Within DFT (PBE), Cu2PtNi (Cmmm) is found to have a net magnetization of 0.1 μB/atom. Within DFT (PBE), ScFe2Co2Ge2 (Pnnm) is found to have a net magnetization of 0.9 μB/atom. Within DFT (PBE), tetragonal NiIr2Sn2 (I41/amd) is found to have a net magnetization of 0.0 μB/atom. Within PBEsol+U, monoclinic Co2WMoO8 (P2) (-3.6% axial strain along [100] at fixed cross-section) is found to have a net magnetization of 0.5 μB/atom. trigonal Co5Ni2Cu (P3m1) was studied in DFT (r2SCAN), where its net magnetization equals 1.3 μB/atom. tetragonal ThFe4Al8 (I4/mmm) was studied in AM05, where its net magnetization equals 0.4 μB/atom. orthorhombic Hf2RuTiO8 (C222) was studied in PW91, where its net magnetization equals 0.2 μB/atom. EuIn2As2 (P63/mmc) (+2% uniaxial strain along [1-100]) was studied in DFT (r2SCAN), where its net magnetization equals 1.4 μB/atom. As measured, unstrained EuIn2As2 (hexagonal, P63/mmc) has a saturation moment per atom of 1.4 μB (single crystal, in a saturating field, 5 K, SQUID magnetisation).